{"compound": "GeSi2Sn", "space_group": "Pm, No. 6", "system": "Pb-on-Sn substitution (Pb(Sn)) (next to 1 Ge and 3 Si), 1-in-8 substitution, +1.5% biaxial epitaxial strain on (010), i.e. {11-20} referred to the hexagonal parent cell", "method": "GGA-PBE", "lattice parameter a [Å]": 7.239, "unit cell dimension b [Å]": 4.098, "lattice parameter c [Å]": 7.274, "average bond length at the dopant site (4 nearest neighbors) [Å]": 2.677, "volume change per atom [%]": 0.257}
{"compound": "Ba3C", "space_group": "P63/mcm, No. 193", "method": "GGA-PBE", "lattice parameter a [Å]": 7.779, "lattice parameter c [Å]": 7.370}
{"compound": "GeSi3Ti2", "space_group": "P2/c, No. 13", "system": "Nb-on-Ti substitution (Nb(Ti)) (14-fold site), 25% Nb doping", "method": "r2SCAN meta-GGA", "lattice parameter a [Å]": 4.853, "unit cell dimension b [Å]": 8.352, "lattice parameter c [Å]": 4.944, "average bond length at the dopant site (14 nearest neighbors) [Å]": 2.869, "volume change per atom [%]": 0.830}
{"compound": "Ge3Si2Sn5", "space_group": "Cm, No. 8", "system": "Al-on-Ge substitution (Al(Ge)) (next to 2 Si and 2 Sn), 16.7% Al doping", "method": "GGA-PBE", "lattice parameter a [Å]": 14.42, "unit cell dimension b [Å]": 4.294, "lattice parameter c [Å]": 10.69, "average bond length at the dopant site (4 nearest neighbors) [Å]": 2.597, "volume change per atom [%]": 0.015}
{"compound": "ferroelectric LiO3Ta", "space_group": "R3c, No. 161", "method": "GGA-PBE", "lattice parameter a [Å]": 5.191, "lattice parameter c [Å]": 13.91, "expt.": "a = 5.154, c = 13.776 Å (ferroelectric rhombohedral R3c, 300 K, hexagonal setting, neutron powder diffraction)"}
{"compound": "Ti4C3", "space_group": "R-3m", "method": "GGA-PBEsol", "lattice parameter a [Å]": 3.515, "lattice parameter c [Å]": 24.22}
{"compound": "MoSi4W", "space_group": "P2, No. 3", "method": "GGA-PBEsol", "lattice parameter a [Å]": 4.579, "unit cell dimension b [Å]": 6.587, "lattice parameter c [Å]": 7.926}
{"compound": "TaVO5", "space_group": "Pmn21", "method": "GGA-PBE", "lattice parameter a [Å]": 3.756, "unit cell dimension b [Å]": 3.981, "lattice parameter c [Å]": 12.48, "density [g cm⁻³]": 5.551, "mean nearest-neighbour distance [Å]": 1.788, "separation of the closest pair of atoms [Å]": 1.598}
{"compound": "C2SiTa", "space_group": "P3m1, No. 156", "system": "vanadium-on-Ta substitution (site 1 of 3), 11.1% V doping", "method": "GGA-PBE", "lattice parameter a [Å]": 3.204, "lattice parameter c [Å]": 16.49, "average bond length at the dopant site (4 nearest neighbors) [Å]": 1.962, "volume change per atom [%]": -1.312}
{"compound": "GaInSeTe", "space_group": "P-6m2, No. 187", "system": "Sn-on-Ga substitution (Sn(Ga)), ε_biaxial = -0.5%, strain plane (0001) in the ordered-cell basis, doping level 1/8", "method": "PBE+D3(BJ)", "lattice parameter a [Å]": 4.024, "lattice parameter c [Å]": 16.84, "average bond length at the dopant site (4 nearest neighbors) [Å]": 2.730, "volume change per atom [%]": 0.601}
{"compound": "cubic SZn", "method": "GGA-PBEsol", "lattice parameter a [Å]": 5.361, "expt.": "a = 5.406 Å (zincblende)"}
{"compound": "AlIn2N3", "space_group": "P3m1, No. 156", "system": "Ge-on-N substitution (Ge(N)) (next to 4 In), 8.33% Ge doping", "method": "r2SCAN meta-GGA", "lattice parameter a [Å]": 3.410, "lattice parameter c [Å]": 8.672, "average bond length at the dopant site (4 nearest neighbors) [Å]": 2.461, "volume change per atom [%]": 5.221}